formula  space group  functional  volume [Å³ per atom]  experimental value
Ti2Sn  P63/mmc  GGA-PBEsol  17.7  volume 17.81 Å³/atom (diffraction)